Calculated properties

GGA-PBEsol run on Cu4Ga2O7 (P63/mmc) finished: magnetic moment per atom = 0.2 μB per atom
PET-OMat-S (machine-learned potential) run on Al4GeSiS10 (Pmn21), ε_biax = -0.8% in the (001) plane finished: ΔE vs. the undeformed cell = 0.898 meV/atom, average of the two in-plane principal stresses (tension taken as positive) = -0.819 GPa
GGA-PBE run on hafnium titanate (C2/m), uniaxial strain ε = +3% along [010] finished: ΔE vs. the undeformed cell = 8.162 meV/atom, σ (uniaxial, tension positive) = 6.764 GPa
revTPSS run on HZO (Pmmn), -3% equibiaxial strain in (001), other strain components zero finished: calculated direct band gap = 4.534 eV
PBE+D3(BJ) run on AlB3N4 (P-6m2), pressurized to 1 GPa finished: a-axis lattice constant = 2.706 Å, mass density = 2.322 g cm⁻³, average distance from each atom to its closest neighbor = 1.563 Å, minimum distance from Al to its nearest neighbors = 1.563 Å, d_max from Al to its first coordination shell = 1.563 Å
GGA-PBE run on CdZnTe2 (R3m), at 2 GPa finished: lowest optical-branch frequency at the BZ center (negative for an imaginary mode) = 30.53 cm^-1
GGA-PBE run on NaYBi (I4/mmm), ε_biax = -1.5% in the (001) plane finished: out-of-plane strain ε⊥ for the (001) orientation = 0.640 %
GW (G₀W₀@PBE) run on HgAs2O6 (P-31m), ε_biax = +2.25% in the (0001) plane finished: calculated band gap Eg = 1.7 eV
PET-OMat-S (machine-learned potential) run on Ge5Se2Te3 (R-3m) finished: V/N = 25 Å^3/atom
B3LYP run on NaCaAsO4 (Pnma) finished: calculated band gap Eg = 5.7 eV
r²SCAN run on NiAgSe2S2 (P2/m) finished: density of states within about 0.2 eV of the Fermi energy = 0.493 states/eV per atom
HSE06 run on ScAlN2 (P4/mmm) finished: calculated direct band gap = 1.825 eV
r²SCAN run on Ge3Si (P3m1) finished: V/N = 22 Å^3/atom
GGA-PBEsol run on HfSi5N8 (I-4) finished: calculated band gap Eg = 3.3 eV
GGA-PBEsol run on MgCaZnO3 (P3m1) (remark: without LO-TO splitting) finished: highest phonon wavenumber at q = 0 (without LO–TO splitting) = 609 cm^-1
LDA run on Bi2Te3-type indium(III) telluride finished: density of states within about 0.2 eV of the Fermi energy = 0.295 states/eV per atom
GGA-PBEsol run on W2Ti2Si3Ge (Pmm2), ε_biax = -2% in the (010) plane finished: calculated band gap Eg = 0.0 eV
PET-OMAD-S (machine-learned potential) run on NiCu3 (Pm-3m) (remark: without LO-TO splitting) finished: highest phonon wavenumber at q = 0 (without LO–TO splitting) = 267 cm^-1
LDA run on In2Al3N5 (R3m), +2% equibiaxial strain in (0001), other strain components zero finished: calculated band gap Eg = 1.0 eV
LDA run on PbSnBi2 (R3m), pressurized to 2 GPa finished: V/N = 30 Å^3/atom
HSE06 run on W2SSe2Te (P3m1), P3m1 ordered phase, 5% dissimilar pairs finished: calculated band gap Eg = 1.1 eV
GGA-PBEsol run on barium calcium tungstate (I4/m), ε_biax = +1.2% in the (110) plane (remark: doubtful) finished: electron effective mass = 0.83 m0
revPBE run on Ti5S8 (C2/m), ε_biax = -1.2% in the (001) plane finished: density of states within about 0.4 eV of the Fermi energy = 0.560 states/eV per atom
GGA-PBEsol run on GaAl2PAs2 (P3m1), pressurized to 1 GPa finished: a-axis lattice constant = 3.947 Å, lattice constant c = 9.657 Å, mass density = 3.881 g cm⁻³, average distance from each atom to its closest neighbor = 2.401 Å, minimum distance from Ga to its nearest neighbors = 2.427 Å, d_max from Ga to its first coordination shell = 2.437 Å
HSE06@PBE run on open-framework silicon (Si24), ε_biax = -3% in the (100) plane (remark: doubtful: the step to a band edge, which was taken from another method's bands, may not hold here) finished: calculated band gap Eg = 0.8 eV; vs experimental value: unstrained Si (orthorhombic o-Si24 (CAS zeolite type), Cmcm): band gap = 1.3 eV (quasidirect, approximate)
PET-OMat-S (machine-learned potential) run on Cd2HgZnS4 (P3m1), P3m1 ordered phase, 20% dissimilar pairs finished: configurational energy relative to the ordered P3m1 structure containing 40% unlike pairs = -1.166 meV/atom
PET-MAD-S 1.6 (machine-learned potential) run on InAlO3 (R32), +1.5% uniaxial strain along [1-100] finished: V/N = 11 Å^3/atom
r²SCAN run on gamma-vanadium dihydride finished: V/N = 6 Å^3/atom; vs experimental value: volume = 6.49 Å³/atom (diffraction)
WC run on Sr3ZrTi2O9 (P-3m1) finished: ΔEf = -3.4 eV per atom
SCAN run on V2O2Te (I41md), pressurized to 5 GPa finished: magnetic moment per atom = 0.6 μB per atom
r2SCAN+D3(BJ)-ATM run on H2CdO2 (P-3m1), uniaxial strain ε = -0.5% along [0001] finished: ΔE vs. the undeformed cell = 0.037 meV/atom, σ (uniaxial, tension positive) = -0.258 GPa
PW91 run on bismuth arsenide (R3m) (remark: without LO-TO splitting) finished: highest phonon wavenumber at q = 0 (without LO–TO splitting) = 153 cm^-1